Q: What does GGA-PBEsol give for tetragonal dicobalt boride (space group #140) (on the lattice of Mo2B)?
A: The total magnetic moment per atom is 0.9 μ_B/atom.
In the lab, unstrained Co2B (Al2Cu type, I4/mcm) shows a saturation moment per atom of 0.507 μB (bulk magnetic measurements).

Task: estimate the r²SCAN result for cubic vanadium(IV) carbide (space group #225) (on the lattice of NbC).
Answer: total magnetic moment per atom 0.3 μ_B/atom

Q: What does GGA-PBEsol give for Sc2MnO3S (space group P-6m2)?
A: The total magnetic moment per atom is 0.7 μ_B/atom.

Q: What does DFT-LDA give for monoclinic iron dichloride (space group #12) (on the lattice of MnCl2)?
A: The total magnetic moment per atom is 0.0 μ_B/atom.
When unstrained FeCl2 (R-3m) is measured, the saturation moment per atom is 1.467 μB (single crystal, in a saturating field, 4.2 K, saturation magnetisation above the metamagnetic transition).

Q: What does GGA-PBE give for a free-standing 2D crystal of VSn₂S₆?
A: The total magnetic moment per atom is 0.0 μ_B/atom.

Task: estimate the GGA-PBE result for cubic praseodymium(III) nitride (space group #225).
Answer: total magnetic moment per atom 0.9 μ_B/atom

Q: What does GGA-PBE give for rhombohedral GaCrO₃ (space group #161)?
A: The total magnetic moment per atom is 0.6 μ_B/atom.

Q: What does GGA-PBEsol give for orthorhombic CrFeRh₂ (space group #47) (remark: doubtful)?
A: The total magnetic moment per atom is 0.5 μ_B/atom.